LaI2Br (Cmc21), temperature: 300
functional: Boltzmann equation in r2SCAN+rVV10
average κ_L at 300 K (BTE, r2SCAN): 1.14 W/mK
lowest directional κ_L at 300 K (r2SCAN+vdW): 0.396 W/mK
anisotropy factor κ_lat(max)/κ_lat(min) at T = 300 K from the BTE with the r2SCAN meta-GGA: 4.64
mean fractional phonon linewidth ⟨Γ/ω⟩ at T = 300 K from vdW-corrected r²SCAN: 2.9 %
ratio of coherence conductivity κ_c to total lattice thermal conductivity κ_L at 300 K (BTE with the r2SCAN functional): 7.66 %

SnCdCuAgSe₄ (I4̄, No. 82)
functional: Boltzmann equation in the hybrid HSE06
highest-to-lowest directional ratio of lattice thermal conductivity κ_l at 300 K obtained by solving the BTE with HSE06: 1.04
lattice thermal conductivity along the least conductive direction at 300 K (BTE, HSE06): 2.05 W/mK
mean phonon Γ/ω (HSE06, 300 K): 5.7 %
orientationally averaged κ_ph at T = 300 K from the BTE with HSE06 force constants: 2.07 W/mK

Ag₂NO₃Cl (Pnma, No. 62)
functional: BSE on r2SCAN
linear dichroism in O K-edge XAS: 4.10 Mb
BSE depth of the lowest-energy O K-edge XAS peak below the CBM: 3.0 eV

MgF2 (Pa-3), (111) surface
functional: r2SCAN
surface energy σ: 0.7 J/m2

Ag2AsSe3 (Imm2), (100) surface
functional: r2SCAN
work function Φ: 5.5 eV

AlGa₂InO₆ (Cm, No. 8), temperature: 300
functional: HSE06
maximum directional lattice thermal conductivity κ_lat at T = 300 K (BTE with HSE06 force constants): 15.88 W/mK
HSE06-BTE average κ_lat at 300 K with no isotope scattering: 11.79 W/mK
τ_4ph⁻¹/τ_tot⁻¹ for heat-carrying phonons at T = 300 K (HSE06, Boltzmann equation): 5.0 %
phonon MFP at 50% of cumulative κ_L at 300 K from the HSE06 Boltzmann transport equation: 49.8 nm
κ_lat (a axis, 300 K, HSE06 BTE): 8.41 W/mK
κ_L along b at 300 K (BTE, HSE06): 15.88 W/mK

Nb₂RbPS₁₀ (Pc, No. 7)
functional: HSEsol
static dielectric constant: 8

Zn₆Nd₂Ge₃ (P6̄2m, No. 189)
functional: r2SCAN
mean atomic volume: 19 Å³ per atom
observed: volume = 18.75 Å³/atom (diffraction)

rocksalt scandium mononitride
functional: G0W0@r2SCAN
p-type Fermi surface complexity factor N_v*K* from G0W0: 2.3
minimum directional hole effective mass (G₀W₀): 0.55 m_e
hole mass m_h at the G_0W_0 level (max. over directions): 0.55 m_e
assured hole complexity factor (G0W0): 2.3
assured G0W0 hole DOS effective mass: 0.95 m_e

FeCrAs₂ (Pnnm, No. 58), j: 1.3, double counting: fixed, bands: r2scan, kelvin: 600
functional: r2SCAN+DMFT at 600 K with J = 1.3 eV and a fixed double counting, paramagnetic, with an assumed rate for phonons
paramagnetic ρ_DMFT(600 K): 184 micro-ohm cm
DMFT thermopower in the paramagnetic state at 600 K: -9.6 μV K⁻¹

Mg2Si2Sb3P (C2), (201) surface
functional: r2SCAN
remark: may be polar
surface energy σ: 0.7 J/m2

Cr3Si-type PtV₃, (321) slab
functional: r2SCAN
work function Φ: 4.0 eV